DFT results

Compound  Symmetry  System  experimental value  Method  Remark  Result
Cd₄Mg₂S₃Se₃  P3̄m1  -  -  PBE  -  energy of formation -0.77 eV per atom
beta-tin Ge  I41/amd  -  Ge (diamond cubic, Fd-3m): density 5.323 g/cm³ (293 K)  PBEsol  -  density 6.575 g/cm³; mean distance to the nearest neighbour 2.646 Å; lattice constant a 5.102 Å; lattice constant c 2.819 Å; mean distance from the Ge site to its 6 nearest neighbours 2.704 Å
CoNi₇Si₄  P3̄m1  pressure: 5 GPa  -  PET-OMAD-S (machine-learned potential)  -  volume 10.3 Å³ per atom
Mn2P2S3Se3  R3  -  -  LDA  -  theoretical band gap 0.83 eV
SrMn₂As₂  P3̄m1  +0.8% biaxial strain parallel to (0001)  unstrained SrMn2As2 (trigonal CaAl2Si2-type, P-3m1): ordered moment 3.6 μB (for Mn, neutron diffraction)  BLYP  -  largest spin moment on one atom 3.964 μB
SiC  Imm2  -  SiC (R3m): volume 10.34 Å³/atom (diffraction)  PET-OMAD-S (machine-learned potential)  -  volume 10.6 Å³ per atom
NbMoAs4  Cm  -  -  r²SCAN  -  energy of formation -0.43 eV per atom
Sr₂TiPbO₆  Amm2  pressure: 12 GPa  -  MS2  -  mean electron mass 0.26 electron masses
TiSnO₄  C2  -  -  HSE06  -  theoretical band gap 3.91 eV
Ge₄S₂SeTe  Pm  (001)-plane biaxial strain: +3%, cell clamped out of plane  -  LDA  -  energy relative to the unstrained cell 11.55 meV/atom; mean in-plane stress, positive in tension 2.834 GPa; hole mass (harmonic mean over directions) 0.760 m_e
La₅Sn₃  P6₃/mcm  -  -  PBE  -  energy of formation -0.70 eV per atom
HgZnS2  P63mc  +1.6% uniaxial strain along [11-20]  -  r²SCAN  -  lattice constant a 3.962 Å; lattice constant c 13.22 Å; density 6.030 g/cm³; mean distance to the nearest neighbour 2.389 Å; shortest distance from Zn to its first shell of neighbours 2.321 Å; longest distance from Zn to its first shell of neighbours 2.409 Å
AuFeV₂O₇  C2  +1% biaxial strain parallel to (001)  -  PBE  -  lattice constant a 7.342 Å; lattice constant b 8.335 Å; lattice constant c 5.064 Å; density 5.222 g/cm³; mean distance to the nearest neighbour 1.785 Å; shortest distance from V to its first shell of neighbours 1.683 Å
WReO₆  P4/mmm  initial space group P4/mmm  -  PBEsol  -  theoretical band gap 0.00 eV
KRb₃Ni₂O₄  Amm2  (001)-plane biaxial strain: +2.4%, cell clamped out of plane  -  HSE06  -  largest spin moment on one atom 1.417 μB
NiAs₂O₆  P3̄1m  -1% biaxial strain parallel to (0001)  unstrained NiAs2O6 (P-31m): ordered moment 2.11 μB (for Ni, neutron powder diffraction)  PBE  -  largest spin moment on one atom 1.658 μB; energy relative to the unstrained cell 3.119 meV/atom; mean in-plane stress, positive in tension -4.597 GPa
RuRhAl2  P4/mmm  +2% uniaxial strain along [110]  -  PBE  -  mean transverse strain -0.478 %
CoPtNi₂  Pmm2  -  -  PBEsol  -  net moment 0.88 μB per atom
BaSnTi₂O₆  P4/mmm  -  -  PBEsol  -  theoretical smallest direct gap 1.501 eV
Bi₂InGaO₆  P6̄m2  pressure: 3 GPa  -  SCAN  -  mean electron mass 0.38 electron masses
CdTiO₃  R3c  lattice fixed to that of MnTiO₃  -  PBE  -  mean distance to the nearest neighbour 1.925 Å; mean distance from the Cd site to its 6 nearest neighbours 2.317 Å
RbO₄I  F4̄3m  -  RbO4I (I41/a): volume 19.04 Å³/atom (diffraction)  MACE-MPA-0 (machine-learned potential)  -  volume 24.9 Å³ per atom
Ti₂TaNbCo₈  P3m1  -  -  PET-OMat-S (machine-learned potential)  -  lowest optical phonon at the zone centre (negative if imaginary) 50.98 cm⁻¹
Mg₇Sn  P6̄m2  -  -  LAK  -  density of states within about 0.2 eV of the Fermi level 0.435 states/eV per atom
TiOF  R3̄m  -1% biaxial strain parallel to (0001)  -  SCAN  -  density of states within about 0.2 eV of the Fermi level 0.637 states/eV per atom; spin polarisation near the Fermi level 100 %; largest spin moment on one atom 0.955 μB
BiTiO₃  Pm3̄m  -  -  PBE  doubtful: it includes the strain energy of another functional's geometry  energy of formation -2.01 eV per atom
CdHgSTe  P3m1  +1% uniaxial strain along [0001], other dimensions held  -  PBEsol+D3  -  lowest optical phonon at the zone centre (negative if imaginary) 15.86 cm⁻¹
CuScTe2  R-3m  -  -  PBE  -  energy of formation -0.62 eV per atom
Bi₅Sb₃Se₁₂  Pm  -  -  MACE-MPA-0+D3(BJ) (machine-learned potential)  -  volume 27.7 Å³ per atom
As4P3Br3  -  sheet, -2.4% uniaxial strain along a shortest lattice vector  -  PBE  doubtful  ionization potential 5.39 eV
rock-salt ZrN  -  -  -  PBE  without LO-TO splitting  top optical phonon 477 cm⁻¹
Si₇Ge  P4̄3m  -  -  LDA  -  theoretical smallest direct gap 0.260 eV